Pb$_2$(VO)$_3$(SeO$_3$)$_5$ (No. 62) by RPBE (remark: it relaxed far from the starting structure) → calculated minimum vertical gap between the valence and conduction bands 1.24 eV
pyrite-type osmium diselenide by r²SCANh → calculated minimum vertical gap between the valence and conduction bands 0.81 eV
EuMg$_2$Sb$_2$ (europium magnesium antimonide) (No. 164) by HSE → calculated minimum vertical gap between the valence and conduction bands 1.84 eV
KInS2 (C2/c), on the r2SCAN+rVV10 structure by G0W0 from HSE06 → calculated minimum vertical gap between the valence and conduction bands 4.11 eV
Sm$_2$Mn$_3$Sb$_4$S$_{12}$ (No. 12) by HSE (remark: 4f levels left out) → calculated minimum vertical gap between the valence and conduction bands 2.06 eV; vs experiment: optical gap = 1.5 eV
chalcopyrite AISe (No. 122) by revTPSS → calculated minimum vertical gap between the valence and conduction bands 0.09 eV; vs experiment: band gap = 1.18 eV
lanthanum(III) sulfide (No. 62) by r²SCAN → calculated minimum vertical gap between the valence and conduction bands 1.35 eV; vs experiment: La2S3 (γ, Th3P4-defect structure, I-43d): optical gap = 2.9 eV
Y3Sc2Al3O12 (Ia-3d) by HSEsol → calculated minimum vertical gap between the valence and conduction bands 6.13 eV; vs experiment: band gap = 6.0 eV (garnet, 298 K)
euclase (BeAlSiO$_4$(OH)) by HSE → calculated minimum vertical gap between the valence and conduction bands 7.67 eV
monoclinic Ba2 Cu1 O6 Te1 (C2/m) by HSE06+D3 → calculated minimum vertical gap between the valence and conduction bands 3.55 eV
tetragonal CsPb$_2$Br$_5$, on the r2SCAN+rVV10 structure by G0W0 from r²SCAN, plus r²SCAN's shift by spin-orbit coupling → calculated minimum vertical gap between the valence and conduction bands 4.41 eV
γ-lithium metaaluminate by SCAN → calculated minimum vertical gap between the valence and conduction bands 5.48 eV
NaInO2 (R-3m), on the r2SCAN structure by r²SCAN0 → calculated minimum vertical gap between the valence and conduction bands 4.78 eV; vs experiment: band gap = 3.9 eV (powder)
foordite tin niobate, on the r2SCAN structure by HSE06 with spin-orbit coupling → calculated minimum vertical gap between the valence and conduction bands 2.63 eV
Hg$_3$Se$_2$Br$_2$ (No. 12) by MS2 → calculated minimum vertical gap between the valence and conduction bands 1.87 eV; vs experiment: band gap = 2.22 eV (direct)
vacancy-ordered double perovskite cesium hexabromostannate(IV) (No. 225) by HSEsol → calculated minimum vertical gap between the valence and conduction bands 2.52 eV
NaVSi2O6 (C2/c) by PBE+D3 → calculated minimum vertical gap between the valence and conduction bands 0.31 eV
lithium yttrium fluoride (No. 88) by PBE0 → calculated minimum vertical gap between the valence and conduction bands 11.06 eV; vs experiment: optical gap = 10.5 eV (host band transition energy)
rhombohedral LaAlO3 (R-3c) by r²SCANh → calculated minimum vertical gap between the valence and conduction bands 5.26 eV; vs experiment: band gap = 5.6 eV (single crystal, optical measurement)
La4InSbS9 (P41212) by r²SCAN+rVV10 → calculated minimum vertical gap between the valence and conduction bands 2.63 eV; vs experiment: optical gap = 2.07 eV
sillenite Bi$_{12}$TiO$_{20}$ by r²SCAN+D4 → calculated minimum vertical gap between the valence and conduction bands 3.25 eV
CsBiGeS$_4$ (No. 14), on the r2SCAN+rVV10 structure by PBE0 → calculated minimum vertical gap between the valence and conduction bands 3.44 eV
erbium(III) phosphate (No. 141) by HSE06+D3 (remark: 4f levels left out) → calculated minimum vertical gap between the valence and conduction bands 8.24 eV
orthorhombic SiSe2 (Ibam) by r²SCAN0 → calculated minimum vertical gap between the valence and conduction bands 4.11 eV